1. GaP (gallium phosphide) (R-3m), +1% biaxial strain in the (11-20) plane: r²SCAN+D4 theoretical band gap 0.89 eV; vs lab value: unstrained GaP (zincblende, F-43m): band gap 2.3 eV (300 K)
2. MgAl2HfO6 (P4/mmm): MACE-MPA-0 (machine-learned potential) C44 116.8 GPa, ν_VRH 0.251, longitudinal sound speed in the polycrystalline material 7.696 km/s, polycrystalline shear wave velocity 4.436 km/s, elastic Debye temperature θ_D 687.2 K
3. LiZnSb (lithium zinc antimonide) (P63mc), -2.4% uniaxial strain along [010]: DFT-LDA CBM effective mass 0.33 m₀
4. Al2Ga5SbAs6 (R3m): SevenNet-0 (machine-learned potential) lowest optical phonon frequency at Γ (imaginary shown as negative) 25.81 cm^-1
5. Si5C3Ge2 (Imm2): r2SCAN meta-GGA electronic density of states near the Fermi level (within about 0.2 eV) 0.136 states/eV per atom
6. scandium indium gallium oxide Sc2InGaO6 (R3): DFT (PBEsol) V/N 11.3 Å^3/atom
7. In2SbF (P-6m2), at 4 GPa: LDA+SOC (remark: doubtful) electronic density of states near the Fermi level (within about 0.2 eV) 0.475 states/eV per atom
8. CuAu-I ordered InGaAs2 (P-4m2), +1.5% biaxial strain in the (001) plane, other dimensions held: PET-MAD-S 1.6 (machine-learned potential) lowest optical phonon frequency at Γ (imaginary shown as negative) 69.25 cm^-1
9. magnesium iron selenide MgFeSe2 (Cm): DFT (PBE) ⟨d_NN⟩ (Fe site, 4-fold coordination) 2.483 Å
10. W2SSe3 (C2/m), +3% shear strain between [010] and [100]: HSE06@PBE theoretical band gap 1.36 eV
11. CrMo3N2 (C2/m), on the lattice of WMo3N2: DFT-LDA (remark: doubtful) mean distance to the closest neighbouring atom 2.050 Å, ⟨d_NN⟩ (Cr site, 3-fold coordination) 2.018 Å
12. half-Heusler ScAuSn (F-43m), +3% uniaxial strain along [001]: GW (G0W0@PBE) (remark: doubtful: the gap is so narrow that the bands may be crossed or inverted) theoretical minimum vertical band gap 1.169 eV
13. intermetallic MnPtNi2 (Pmmm): PET-OMat-S (machine-learned potential) Hill shear modulus 75.39 GPa, Young's modulus (Voigt–Reuss–Hill average) 196.0 GPa, ν_VRH 0.300, longitudinal sound speed in the polycrystalline material 4.688 km/s, polycrystalline shear wave velocity 2.506 km/s, elastic Debye temperature θ_D 357.1 K
14. ordered In0.8Al0.2P (I-4): DFT (PBE) formation enthalpy -0.31 eV per atom
15. TiVO3 (R-3): rSCAN (remark: not the ground state) net magnetization 0.60 μB per atom
16. ordered GaAs0.6Sb0.4 (R3m): DFT (PBEsol) formation enthalpy -0.22 eV per atom
17. indium aluminum oxide InAlO3 (R32): DFT-LDA V/N 10.4 Å^3/atom
18. AgSbSSe (R3m), on the lattice of AgAuSSe: LAK electronic density of states near the Fermi level (within about 0.2 eV) 0.345 states/eV per atom, ⟨v_F⟩ 3.551 10⁵ m/s
19. ordered Si0.5Sn0.5 (P63mc), +1% biaxial strain in the (0001) plane, other dimensions held: optB88-vdW (remark: without LO-TO splitting) highest Γ-point phonon frequency 330 cm^-1
20. ordered Ta0.5Nb0.5C (R-3m): r2SCAN meta-GGA V/N 11.3 Å^3/atom
21. potassium tantalum niobium oxide K6TaNbO16 (C2), -2% biaxial strain in the (001) plane: HSE06@PBE theoretical band gap 5.22 eV
22. rubidium scandium silver chloride Rb2ScAgCl6 (P4/mmm): PET-OMat-S (machine-learned potential) C44 7.10 GPa
23. Nb3Co3Ge2Si (P-62m), -1% biaxial strain in the (10-10) plane: DFT-LDA theoretical band gap 0.00 eV
24. magnesium zinc tin oxide MgZnSn2O6 (R3): PBE+D3(BJ) (remark: doubtful: it includes the strain energy of another functional's geometry) formation enthalpy -1.81 eV per atom
25. ordered Ga0.5Al0.5P (P-4m2): GFN1-xTB (tight binding) V/N 21.9 Å^3/atom
26. ordered Zn0.5Hg0.5S (P-4m2), +1.5% uniaxial strain along [100], other dimensions held: SevenNet-0 (machine-learned potential) (remark: without LO-TO splitting) highest Γ-point phonon frequency 269 cm^-1
27. Li2PdO2 (Immm): GW (G0W0@PBEsol) theoretical minimum vertical band gap 3.434 eV
28. rock-salt indium nitride: PET-OMAD-S (machine-learned potential) incompressibility 172 GPa; vs lab value: bulk modulus 170 GPa
29. intermetallic Ta4Ag (I4/mmm): DFT (PBEsol) formation enthalpy 0.18 eV per atom
30. hexagonal close-packed aluminum, +4.5% shear strain between [1-100] and [11-20]: DFT (PBEsol) mean distance to the closest neighbouring atom 2.785 Å, minimum distance from Al to its nearest neighbors 2.785 Å, maximum distance from Al to its first-shell neighbors 2.896 Å
31. intermetallic YVAl6 (Cmmm), Amm2 order with 80% unlike pairs: PET-OMAD-S (machine-learned potential) V/N 16.7 Å^3/atom
32. ordered WGe0.5Si1.5 (C2/m), +1.5% uniaxial strain along [100]: LDA (VWN) electronic density of states near the Fermi level (within about 0.4 eV) 0.180 states/eV per atom